compound, space group, theory, remark, highest optical phonon frequency at Γ [cm⁻¹], measured
wurtzite InP, P63mc, DFT (LDA), without LO-TO splitting, 336, "InP (zinc blende, F-43m): highest zone-centre phonon = 302 cm⁻¹ (confocal micro-Raman)"